We ran SevenNet-0 (machine-learned potential) on NiGaAs (F-43m) and found that its atomic volume is 15.9 Å3/atom.
We ran HSE06@PBE on GeSiO4 (Fmmm) (at 12 GPa) and found that its calculated min. direct gap is 6.620 eV.
We ran PBE on β-CuCl (+3% biaxial strain in the (0001) plane) and found that its atomic volume is 20.7 Å3/atom. In the lab, unstrained CuCl (P63mc) shows a volume of 21.25 Å³/atom (diffraction).
When K3Au3Sb2 (R-3m) (+1.5% uniaxial strain along [0001]) is calculated with PBE, the E_strained − E_unstrained is 0.647 meV per atom and the uniaxial stress σ (positive in tension) is 0.435 GPa.